According to HSE06, SrZn₂O₃ [#71] has a calculated E_gap of 2.97 eV.
According to HSE06, Ti₃W(PO₄)₆ [#146] has a calculated E_gap of 3.95 eV.
According to HSE06, orthorhombic InS has a calculated E_gap of 1.80 eV. Experimentally, it has a band gap of 1.9 eV (single crystal, 300 K, optical measurements).
At the r2SCAN level, La₃RuSn₂ [#62] shows a calculated E_gap of 0.00 eV.
At the r2SCAN level, NbPt₃ [#139] shows a calculated E_gap of 0.00 eV.
According to r2SCAN, SmZnGe [P63/mmc] (remark: 4f levels left out) has a calculated E_gap of 0.00 eV.
At the an optimally tuned hybrid with spin-orbit coupling level, AgAsO₃ [#148] shows a calculated E_gap of 3.59 eV.
At the r2SCANh level, Mg₁₅HgW₈O₄₀ [#8] shows a calculated E_gap of 3.41 eV.